Computed values

PBEsol predicts that ZrAl3-type Pd3In has a logarithmic mean energy of the phonons that couple of 12.8 meV and a product of λ and the phonons' mean square energy of 16 meV².
r2SCAN gives Na2AuAs (space group Cmcm, no. 63) (gap: G0W0, wavelength: 589, thickness: 100) a calculated Kane energy of the transition across the least direct gap of 0.70 eV.
PBEsol gives Ca2Mg4Zn5 (space group Ibam) a volume of 20.4 Å³/atom.
r2SCAN predicts that scandium oxysulfide (space group P-3m1, no. 164) has a density of 3.79 g/cm³ and an energy above competing phases of 7 meV/atom.
HSE06 gives orthorhombic gallium(III) selenide (space group Imm2, no. 44) a calculated band gap of 1.56 eV. Experimentally, Ga2Se3 (β, Cc) has a band gap of 2.04 eV (77 K, indirect, electroabsorption).
r2SCAN gives huntite-type yttrium gallium borate a volume of 9.6 Å³/atom.
r2SCAN gives C15 ZrFe2 (space group Fd-3m) a volume of 14.9 Å³/atom. When it is measured, the volume is 14.83 Å³/atom (diffraction).
HSE06 predicts that thallium selenite (space group C2/m, no. 12) has a calculated least direct gap of 3.51 eV.